Calculated properties

With PBEsol, we obtain for YLa5O9 [Cm] a lattice constant a of 20.07 Å, a unit-cell edge length b of 3.872 Å, a length of lattice vector c of 5.993 Å, a ρ of 6.615 g/cc, an average nearest-neighbour interatomic distance of 2.351 Å and an angle β between the conventional lattice vectors a and c of 90.12 °.
With PBEsol, we obtain for CoCu [Cmmm] (at 10 GPa) a lattice constant a of 2.577 Å, a unit-cell edge length b of 3.966 Å, a length of lattice vector c of 4.092 Å, a ρ of 9.725 g/cc, an average nearest-neighbour interatomic distance of 2.365 Å and a shortest Cu–X distance (X in the first shell) of 2.365 Å.
With PBE, we obtain for TaTiGeSi3 [C2] (-2.4% biaxial strain parallel to (100)) a lattice constant a of 4.875 Å, a unit-cell edge length b of 8.230 Å, a length of lattice vector c of 4.854 Å, a ρ of 7.452 g/cc, an average nearest-neighbour interatomic distance of 2.537 Å and a shortest Si–X distance (X in the first shell) of 2.499 Å.
With PBEsol, we obtain for ZrOS (zirconium oxide sulfide) [P-4m2] a lattice constant a of 3.709 Å, a ρ of 4.072 g/cc, an average nearest-neighbour interatomic distance of 2.200 Å, a shortest Zr–X distance (X in the first shell) of 2.009 Å and a maximum first-shell bond length around zirconium of 2.391 Å. Experimentally, ZrOS (phase not stated) has a density of 4.87 g/cm³.
With PBEsol, we obtain for ZnSnN2 (zinc tin nitride) [P-6m2] (under uniaxial strain of +2% in the [1-100] direction) a lattice constant a of 3.676 Å, a length of lattice vector c of 4.468 Å, a ρ of 6.840 g/cc, an average nearest-neighbour interatomic distance of 2.104 Å, a shortest Zn–X distance (X in the first shell) of 2.105 Å and a maximum first-shell bond length around zinc of 2.234 Å.
With PBE, we obtain for RbI (rubidium iodide) [P63/mmc] (under a pressure of 1 GPa, starting symmetry P63/mmc) a lattice constant a of 5.004 Å, a length of lattice vector c of 8.897 Å, a ρ of 3.656 g/cc, an average nearest-neighbour interatomic distance of 3.646 Å and a shortest Rb nearest-neighbor distance of 3.646 Å. As measured, RbI (cubic, Fm-3m) at ambient pressure has a density of 3.55 g/cm³ (298 K).
With PBEsol, we obtain for orthorhombic-I hafnium(IV) oxide [Pbca] (-0.8% biaxial strain parallel to (100)) a lattice constant a of 5.169 Å, a unit-cell edge length b of 5.207 Å, a length of lattice vector c of 9.987 Å, a ρ of 10.40 g/cc, an average nearest-neighbour interatomic distance of 2.072 Å and a shortest O–X distance (X in the first shell) of 2.031 Å. Measurements on HfO2 (Pbca) find a = 5.06, b = 10.017, c = 5.228 Å (diffraction, on the paper's own axes). Measurements on unstrained HfO2 (phase not stated) find a density of 10.108 g/cm³ (X-ray diffraction).
With PBEsol, we obtain for rhombohedral elemental antimony a lattice constant a of 4.311 Å, a length of lattice vector c of 11.02 Å, a ρ of 6.840 g/cc and an average nearest-neighbour interatomic distance of 2.922 Å. Measurements on it find a = 4.309, c = 11.273 Å (298 K) and a density of 6.684 g/cm³ (hexagonal, 298 K).